DFT results

With RPBE, we obtain for a (110) film of zinc monoselenide (ZnSe) (approximately 8 Å thick, with Te on the outermost Se sites) an electron affinity (EA) of 2.97 eV.
Calculations on neutral Li at an interstitial site (Li(i)) in SnSiGe2 in Pm (pure-element reservoirs, 24-atom supercell) with r2SCAN (remark: doubtful: it includes the strain energy of another functional's geometry) yield a formation energy E_f of 0.11 eV.
With PBEsol, we obtain for diamond cubic elemental silicon(111) surface in Fd-3m (H-terminated 15.7 Å slab) a calculated lowest direct band-gap energy E_dir of 1.600 eV. When bulk Si (Fd-3m) is measured, the smallest direct gap is 3.4 eV (300 K).
With PBEsol, we obtain for a (001) slab of hafnium(IV) oxide (HfO2) in Pbca (slab thickness = 15.2 Å) a calculated band-gap energy of 3.67 eV. When bulk HfO2 (phase not stated) is measured, the band gap is 5.6 eV.
With PBE, we obtain for MgZn4S5(11-20) surface in R3m (slab thickness = 5.8 Å) an avg. NN distance r_NN of 2.305 Å, a z_max − z_min of the slab's atomic positions of 4.262 Å and a minimum nearest-neighbour distance of 2.258 Å.
With PBE, we obtain for PtHgPb4(100) surface in I422 (slab thickness = 15.1 Å) an electronic DOS in a window of about ±0.2 eV centered on the Fermi energy of 0.542 states/eV per atom.
Calculations on MnCoB4(110) surface in Pmm2 (slab thickness = 7.1 Å) with PET-OMat-S (machine-learned potential) yield a surface energy per unit area of 2.09 J/m².
Calculations on B2 WMo with PET-MAD-S 1.6 (machine-learned potential) yield a mean atomic volume of 15.9 Å3/atom.
Calculations on Cu substituting for Ru in ZrRuP in P31m (1 in 9) with PBE yield a substitution energy E_sub of 0.84 eV.
With LDA, we obtain for a neutral Sn vacancy in Ta3SnS6 in P63/mcm (40-atom cell, from the pure elements) a formation energy E_f of 1.21 eV.
With PBE, we obtain for T′-lanthanum copper oxide(100) surface in I4/mmm (slab thickness = 8.0 Å) an avg. NN distance r_NN of 2.157 Å, a z_max − z_min of the slab's atomic positions of 6.148 Å and a minimum nearest-neighbour distance of 1.887 Å.
Calculations on the neutral Se vacancy (V(Se)) (next to 3 Bi) in BiSbSe3 in R3m (pure-element reservoirs, 35-atom supercell) with SevenNet-0+D3(BJ) (machine-learned potential) yield a formation energy E_f of 1.30 eV.
Calculations on the neutral O vacancy (V(O)) in α-quartz germanium(IV) oxide in P3_221 (Ge-rich environment, 27 atoms per supercell) with rSCAN (remark: doubtful: it includes the strain energy of another functional's geometry) yield a formation energy E_f of 0.68 eV.
With PBE, we obtain for SrZn2Sb2 in P-3m1 an a-axis lattice constant of 4.561 Å, a c-axis length of 7.754 Å, a D_calc of 5.491 g/cm³, an avg. NN distance r_NN of 2.860 Å and a minimum nearest-neighbour distance of 2.734 Å. Experimentally, it has a = 4.503, c = 7.721 Å (polycrystal).
With PBE+U, we obtain for Mn3ZnF8 in P2/m a largest local magnetic moment (spin contribution) of 4.715 μ_B.
Calculations on a sheet of CoTe2 in P-3m1 (3 layers) with vdW-DF-C09 yield an E_vac − E_F of 4.84 eV.
With PBE, we obtain for Ga3AlP2As2(010) surface in Cm (slab thickness = 3.9 Å) a valence band maximum below the vacuum level of 5.58 eV.
Calculations on Ga3Al5As8 in Cm with PBE yield a mean atomic volume of 23.6 Å3/atom.
Calculations on Sn3SeTe2(11-20) surface in P-3m1 (slab thickness = 4.5 Å) with HSE06 yield a calculated lowest direct band-gap energy E_dir of 1.587 eV.
With PBEsol, we obtain for HfGeSi2O8 in I-4m2 a mean atomic volume of 10.2 Å3/atom.
With PBEsol, we obtain for CoIr in P4/mmm an electronic DOS in a window of about ±0.4 eV centered on the Fermi energy of 1.335 states/eV per atom, a spin polarization around the Fermi energy of -6.05 %, a G_H of 188.8 GPa, an E_VRH of 473.5 GPa, a largest local magnetic moment (spin contribution) of 0.814 μ_B and a Poisson's ratio (Hill) of 0.254.
With LAK, we obtain for the neutral Cr vacancy (V(Cr)) in chromium(III) nitride (CrN) in I4/mmm (supercell of 32 atoms) a total magnetization of the cell of 3.136 μ_B and a largest local magnetic moment (spin contribution) of 2.606 μ_B.
With MACE-MPA-0 (machine-learned potential), we obtain for sodium metatantalate (NaTaO3) in R3c a mean atomic volume of 12.3 Å3/atom. Measurements on NaTaO3 (Pnma) find a volume of 11.74 Å³/atom (diffraction).
Calculations on Mg3ZnS2O2 in Cmmm with SevenNet-0 (machine-learned potential) yield a G_H of 58.41 GPa, an E_VRH of 146.4 GPa, a highest Gamma-point phonon wavenumber of the calculated cell of 410.9 cm-1, a Poisson's ratio (Hill) of 0.253, an isotropic aggregate V_P of 7.152 km s⁻¹ and an isotropic aggregate V_S of 4.113 km s⁻¹.
With PBE+D3, we obtain for a (100) slab of magnesium orthostannate (Mg2SnO4) in Pbam (slab thickness = 13.0 Å) (remark: doubtful: it includes the strain energy of another functional's geometry) a surface energy per unit area of 1.87 J/m².
Calculations on an Al substitutional on Ni (Al(Ni)) in ε-FeSi-type nickel monosilicide (x_Al = 6.25%) with PBE yield an electronic DOS in a window of about ±0.4 eV centered on the Fermi energy of 0.432 states/eV per atom.
Calculations on CaAl2Ga2O7 in P-1 with PBE yield a D_calc of 3.571 g/cm³, an avg. NN distance r_NN of 1.829 Å, an a-axis lattice constant of 5.586 Å, a lattice parameter b of 7.949 Å, a c-axis length of 8.001 Å and a mean interatomic distance between gallium and its 4 nearest neighbouring atoms of 1.869 Å.
Calculations on PtTe(11-20) surface in R-3m (slab thickness = 7.9 Å) with PBE yield a calculated band-gap energy of 0.00 eV. Experiment gives bulk PtTe (R-3m) a band gap of 0 eV (a metal, no gap).
With PW91, we obtain for a Hf substitutional on Nb (Hf(Nb)) in TiNbRu4Al2 in R-3m (1 out of 4) (remark: doubtful: it includes the strain energy of another functional's geometry) a substitution energy E_sub of -0.18 eV.
Calculations on the (100) surface of CeNi2As2 in I4/mmm (4.0 Å film) with PBEsol yield a calculated band-gap energy of 0.00 eV.
Calculations on a sheet of 1T-stannic selenide (1-layer slab) with PBE+D3(BJ) yield a valence band maximum below the vacuum level of 5.95 eV.
Calculations on GeSiO4(100) surface in Pmn2_1 (slab thickness = 5.6 Å) with HSE06@PBE yield a valence band maximum below the vacuum level of 9.44 eV.